Simulation summary

| crystal | space group | system | method | result | lab value |
|---|---|---|---|---|---|
| CBr4 | C2/c | at 8 GPa | r2SCAN+D3(BJ) | calculated energy gap 2.43 eV | - |
| In5AlAs4Sb2 | P3m1 | - | HISS | calculated Eg (direct) 0.315 eV; harmonic mean of the directional hole effective masses 0.131 m_e | - |
| orthorhombic molybdenum niobium tin sulfide Mo2NbSnS8 | No. 38 | - | rVV10 | average volume per atom 20.4 Å3/atom | - |
| Magnéli phase V9O17 | - | biaxially strained by +1.5% in the (001) plane | SevenNet-l3i5 (machine-learned potential) | average volume per atom 10.7 Å3/atom | unstrained V9O17 (P-1): volume = 9.96 Å³/atom (diffraction) |
| tetragonal iron cobalt platinum nitride FeCo2PtN | No. 123 | - | DFT-PBEsol | average volume per atom 10.7 Å3/atom | - |
| monoclinic C4H11NO2 | No. 14 | external pressure of 3 GPa | r2SCAN+D3(BJ) | softest optical mode frequency at q = 0 (negative if unstable) 72.39 cm^-1 | - |
| Zr3O | R-3c | +2.25% uniaxial strain along [11-20] | DFT-PBEsol | density of states within about 0.2 eV of the Fermi energy 0.463 states/eV per atom; energy difference ΔE with respect to the unstrained lattice 3.821 meV per atom; uniaxial tensile stress (negative in compression) 3.163 GPa | - |
| orthorhombic nickel cobalt silicide NiCo3Si8 | No. 65 | - | DFT-PBEsol | average volume per atom 12.6 Å3/atom | - |